First-principles data

(110) tetragonal AgGaS$_2$ surface, 6.0 Å film by HSE06@PBE -> theoretical lowest direct bandgap 2.719 eV; vs measured: bulk AgGaS2 (I-42d): band gap = 2.7 eV (300 K, thermal gap)
(11$\bar{2}$0) NaSbSeTe surface [R3m, #160], 6.3 Å film by SCAN -> theoretical lowest direct bandgap 0.738 eV
InAlO3 [P63/mmc] by r2SCAN meta-GGA -> theoretical lowest direct bandgap 3.353 eV
WMoTe$_4$ [Cm, #8], freestanding sheet, 1 layer by r2SCAN meta-GGA -> theoretical lowest direct bandgap 1.253 eV
Hf3TiS8 [P2/m] by r²SCAN+D3(BJ) -> theoretical lowest direct bandgap 1.021 eV
Mg2CdZn3O6 [P31m] by HSE06@PBE -> theoretical lowest direct bandgap 2.984 eV
GeSiN$_2$O [Cc, #9] by HSE06@PBE -> theoretical lowest direct bandgap 5.543 eV
(11$\bar{2}$0) GaAlPSb surface [P3m1, #156], 6.1 Å film by PBE+D3(BJ) -> theoretical lowest direct bandgap 0.785 eV
(11$\bar{2}$0) PbSnSSe surface [P3m1, #156], 6.2 Å film by DFT (PBE) -> theoretical lowest direct bandgap 0.917 eV
Mo$_2$S$_3$Se [C2/m, #12] by HSE06@PBE -> theoretical lowest direct bandgap 1.882 eV
(0001) hexagonal GeO$_2$ surface, 5.8 Å film by optB86b-vdW -> theoretical lowest direct bandgap 1.861 eV; vs measured: bulk GeO2 (hexagonal, quartz type, P3121): band gap = 6.6 eV
AuI [P42/ncm], sheet, 2 layers by HSEsol -> theoretical lowest direct bandgap 2.642 eV
ZnSe, (10$\bar{1}$0) thin film, about 10 Å thick by PBE0@PBE -> theoretical lowest direct bandgap 3.348 eV
InGaSeTe [P3m1, #156], freestanding sheet, 2 layers by PBE+D3(BJ) -> theoretical lowest direct bandgap 1.220 eV
(11$\bar{2}$0) AlBNSb surface [P3m1, #156], 6.8 Å film by DFT (PBEsol) -> theoretical lowest direct bandgap 0.369 eV
Zn$_2$PI [R3m, #160], freestanding sheet, 2 layers by GLLB-SC -> theoretical lowest direct bandgap 2.014 eV
(001) ZnBi$_2$O$_6$ surface [P4$_2$/mnm, #136], 19.9 Å film by DFT (PBE) (remark: doubtful: the gap is so narrow that the bands may be crossed or inverted) -> theoretical lowest direct bandgap 0.047 eV; vs measured: bulk ZnBi2O6 (P42/mnm): optical gap = 1.53 eV (diffuse reflectance)
CdI2-type MgBr2 [P-3m1], sheet, 2 layers by HSE06@PBE -> theoretical lowest direct bandgap 5.866 eV; vs measured: bulk MgBr2 (P-3m1): band gap = 8.2 eV
BiSbS3 [C2/m] by PBE+D3(BJ) -> theoretical lowest direct bandgap 0.564 eV
(010) HfWN$_2$O$_2$ surface [Pc, #7], 5.0 Å film by DFT (PBEsol) -> theoretical lowest direct bandgap 2.366 eV
InAl$_2$Sb$_3$ [Imm2, #44] by r2SCAN meta-GGA -> theoretical lowest direct bandgap 1.279 eV
wurtzite InP by HSE06@PBE -> theoretical lowest direct bandgap 1.139 eV; vs measured: InP (P63mc): band gap = 1.42 eV (nanostructure, 300 K, photoluminescence)
(100) GaAlN$_2$ surface [Pmn2$_1$, #31], 9.4 Å film by DFT (PBEsol) -> theoretical lowest direct bandgap 2.424 eV
(100) Cd$_5$S$_2$Se$_2$Te surface [Imm2, #44], 4.3 Å film by DFT (PBEsol) -> theoretical lowest direct bandgap 2.016 eV
ScInN$_2$ [R$\bar{3}$m, #166] by HSE03 -> theoretical lowest direct bandgap 3.539 eV
SnPt$_2$Se$_6$ [C2/m, #12], freestanding sheet, 1 layer by PBE+D3(BJ) -> theoretical lowest direct bandgap 1.305 eV
Al4GeO8 [C2/m], (001) surface, 15.2 Å film by PBE+D3 -> theoretical lowest direct bandgap 2.050 eV
WS$_2$ [P6$_3$/mmc, #194], freestanding sheet, 1 layer by r2SCAN meta-GGA -> theoretical lowest direct bandgap 2.052 eV; vs measured: WS2 (P63/mmc): smallest direct gap = 1.97 eV (roughly, as the A exciton's energy, at an unstated temperature, by spectroscopic ellipsometry, on exfoliated multilayer flakes)
(110) rock-salt CaSe surface [Fm$\bar{3}$m, #225], 10.5 Å film by HSE06 hybrid DFT -> theoretical lowest direct bandgap 2.598 eV; vs measured: bulk CaSe (Fm-3m): smallest direct gap = 4.9 eV
rock-salt KF by PBE0@PBE -> theoretical lowest direct bandgap 8.843 eV; vs measured: band gap = 11.0 eV
Ge2Si [Pmn21], (100) surface, 8.0 Å film, hydrogen-capped by HSE06 hybrid DFT -> theoretical lowest direct bandgap 1.958 eV
InGaSe$_2$ [P6$_3$mc, #186] by HSE06@PBE -> theoretical lowest direct bandgap 1.059 eV